Compound; Space group; Method; Average volume per atom [Å³/atom]; observed
YMnPt6; P4/mmm; r2SCAN; 16.1; -
CsRbNpBr6; P-31c; r2SCAN+rVV10; 41.3; -
YbFe4Cm3O12; Pm; r2SCAN+U; 11.7; -
Ra2EuMoO6; Fm-3m; r2SCAN; 15.9; -
Zr6PdAl; I4/mmm; r2SCAN; 21.2; -
Sc4SnGe2; I-42d; r2SCAN; 21.4; -
La4Co2Zn3; P2/m; r2SCAN; 23.6; -
C4H6F4O2; P21/c; r2SCAN+rVV10; 8.4; volume = 9.04 Å³/atom (200 K, diffraction)